## LaPdCuSi2 (I-4m2)
r²SCAN results
enthalpy of formation: -0.8 eV per atom

## MnP-type iridium monosilicide (Pnma)
r²SCAN results
enthalpy of formation: -0.7 eV per atom
experiment: formation enthalpy -129 kJ/mol, or -0.667 eV per atom

## Fe5Pt4 (I4/mmm)
r²SCAN results
enthalpy of formation: -0.2 eV per atom

## KMn2N2 (I4/mmm)
r²SCAN results
enthalpy of formation: -0.4 eV per atom

## CaGa3 (Pm-3m)
r²SCAN results
enthalpy of formation: -0.3 eV per atom

## CaIn2P2 (P6_3/mmc)
r2SCAN+rVV10 results
enthalpy of formation: -0.8 eV per atom

## Ca2AlCrO5 (Ima2)
r2SCAN+U results
enthalpy of formation: -3.1 eV per atom

## corundum-type Mg4Ta2O9 (P-3c1)
r²SCAN results
enthalpy of formation: -3.1 eV per atom

## monoclinic double perovskite Sr2CaMoO6
r²SCAN results
enthalpy of formation: -2.9 eV per atom

## Mo3Si4 (I4/mmm)
r²SCAN results
enthalpy of formation: -0.2 eV per atom

## stannite-type CuZn2GaS4
r2SCAN+rVV10 results
enthalpy of formation: -0.8 eV per atom

## K2Zn3F8 (C2/m)
r²SCAN results
enthalpy of formation: -2.7 eV per atom

## TiSn2O4 (P42/mbc)
HSE06 results
enthalpy of formation: -2.1 eV per atom

## MgFeTi4O10 (Amm2)
r2SCAN+U results
enthalpy of formation: -3.1 eV per atom

## Ruddlesden-Popper Sr4Fe3O10
r2SCAN+U results
enthalpy of formation: -2.4 eV per atom

## W6Fe7 (R-3m)
r²SCAN results
enthalpy of formation: 0.1 eV per atom

## Pb4SnTe5 (R-3m)
r2SCAN+rVV10 results
enthalpy of formation: -0.4 eV per atom

## Ba4Ti3O10 (Fmm2)
r2SCAN+rVV10 results
enthalpy of formation: -3.4 eV per atom

## In2AlAs3 (I-4m2)
r²SCAN results
enthalpy of formation: -0.5 eV per atom

## NiAsO3 (P2_1/c)
r2SCAN+U results
enthalpy of formation: -1.2 eV per atom

## tiemannite (mercury selenide)
r²SCAN results
enthalpy of formation: -0.3 eV per atom
experiment: formation enthalpy -43.3 kJ/mol

## Ag6NiF12 (R-3)
r²SCAN results
enthalpy of formation: -1.5 eV per atom

## LuMn5Al7 (Imm2)
r²SCAN results
enthalpy of formation: -0.3 eV per atom

## La3PSe2 (Immm)
r²SCAN results
enthalpy of formation: -2.2 eV per atom

## ilmenite-type sodium bismuthate
r²SCAN results
enthalpy of formation: -1.3 eV per atom

## Ga2Te3 (Cc)
r2SCAN+rVV10 results
enthalpy of formation: -0.4 eV per atom
experiment: Ga2Te3 (α, F-43m): formation enthalpy -239 kJ/mol

## Fe5Ni3 (Cmmm)
r²SCAN results
enthalpy of formation: 0.0 eV per atom

## Ca3MgFe2(CO3)6 (P-3)
r²SCAN results
enthalpy of formation: -2.1 eV per atom

## Ba2La2Co4O11 (Pmmm)
r2SCAN+U results
enthalpy of formation: -2.3 eV per atom

## CaMoF6 (R-3)
r2SCAN+U results
enthalpy of formation: -3.3 eV per atom

## CaNiGeN (P4/nmm)
r²SCAN results
enthalpy of formation: -0.7 eV per atom

## Lu3Fe2Si3 (Cmcm)
r²SCAN results
enthalpy of formation: -0.6 eV per atom